At the r2SCAN with independent particles and HSE06's gap, where absorption reaches 1 per μm level, chalcopyrite MnGeP2 (at the r²SCAN equilibrium geometry) (remark: by direct transitions alone, 0.53 eV above the indirect gap) shows a calculated Eg,opt of 2.36 eV.
When AuRbI3 (C2/m) is measured, the band gap is 1.11 eV (distorted double perovskite, monoclinic, powder absorption spectroscopy). According to vdW-DF2, AuRbI3 (space group C2/m) has a calculated band gap of 0.58 eV.
Measurements on MgSiO3 (R-3) find a formation enthalpy of -1490 kJ/mol (ilmenite, 298 K). According to BLYP, akimotoite (MgSiO3) (space group R-3) has a formation energy per atom of -2.74 eV per atom.
In experiments on Sr2CuO2Br2 (I4/mmm), a = 3.991, c = 17.136 Å (single crystal, single-crystal X-ray diffraction). At the r2SCAN+U+rVV10 level, Sr2CuO2Br2 (space group I4/mmm) shows an a-axis lattice constant of 3.983 Å and a unit-cell parameter c of 17.116 Å.
According to r²SCAN, GdAgGe (space group P-62m) (remark: in its own antiferromagnetic order) has a magnetic moment per atom of 0.00 μB/atom.
Measurements on Co3S4 (Fd-3m) find a = 9.457 Å (linnaeite, spinel). According to r2SCAN+D4, Co3S4 (space group Fd-3m) has an a-axis lattice constant of 9.406 Å.
According to PBE+D3, orthorhombic PdSe2 has a formation energy per atom of -0.28 eV per atom.
Measurements on MoZnO4 (P-1) find a volume of 14.27 Å³/atom (diffraction). At the r2SCAN+rVV10 level, triclinic MoZnO4 shows a mean atomic volume of 14.1 Å^3/atom.
According to HSE06+D3, EuMnO3 (space group Pnma) has an aggregate shear modulus of 81.9 GPa, a tensile modulus (isotropic) of 212 GPa, an orientation-averaged Poisson's ratio of 0.293, a C11 of 205 GPa, a C12 of 144 GPa and a C13 of 108 GPa.
Experiment gives Ni2SiO4 (Fd-3m) a volume of 9.30 Å³/atom (293 K, diffraction). According to BLYP, γ-Ni2SiO4 has a mean atomic volume of 9.9 Å^3/atom.
Measurements on Fe2Se3O9 (P63/m) find a volume of 14.04 Å³/atom (293 K, diffraction). According to PET-OMATPES (a learned potential that was trained on r2SCAN), at its own relaxed structure and not DFT's, Fe2Se3O9 (space group P6_3/m) has a mean atomic volume of 14.1 Å^3/atom.
According to optB86b-vdW, TiN (remark: the same as its TO mode, since it is a metal in this method) has an ωLO(q → 0) of 528 cm^-1.
According to r2SCAN+D3, GdNO5H2 (space group P2_1) has a Gd spin moment of 6.89 μ_B.
As measured, Ag2PdO2 (Immm) has a volume of 13.56 Å³/atom (diffraction). According to PBE0, Ag2PdO2 (space group Immm) has a mean atomic volume of 13.9 Å^3/atom.
According to GGA-PBE, Al4BaSe7 (space group Pc) has an a-axis lattice constant of 7.737 Å, a cell parameter along the b axis of 6.641 Å, a unit-cell parameter c of 14.989 Å and a ∠(a, c) of 120.95 deg.
According to SCAN, cubic V4GaSe8 has a formation energy per atom of -0.87 eV per atom.
As measured, SeCl4 (C2/c) has a formation enthalpy of -45.1 kcal/mol, or -0.391 eV/atom (298 K). At the vdW-DF2 level, beta-SeCl4 shows a formation energy per atom of -0.51 eV per atom.
At the optB86b-vdW level, KB3O5 (space group P2_1/c) shows a mean atomic volume of 12.0 Å^3/atom.
According to HSE, A15 SnNb3 (space group Pm-3n) has a magnetic moment per atom of 0.18 μB/atom.
Experimentally, InCl (P213) has a = 12.373 Å (β (yellow, cubic)). According to PBE+D3, α-InCl (space group P2_13) has an a-axis lattice constant of 12.241 Å.
When AgCl (Fm-3m) is measured, the formation enthalpy is -0.6581 eV/atom (298.15 K). At the MS2 level, rock-salt AgCl (space group Fm-3m) shows a formation energy per atom of -0.39 eV per atom.
At the r2SCANh level, Ag2KSbS3 (space group P-1) shows a formation energy per atom of -0.57 eV per atom.
At the BLYP level, Ca4PrO10B3 (space group Cm) shows a formation energy per atom of -3.12 eV per atom.
When Na3PS4 (P-421c) is measured, the band gap is 4.05 eV (powder, UV-vis diffuse reflectance). At the HSE level, alpha-Na3PS4 shows a calculated band gap of 3.44 eV.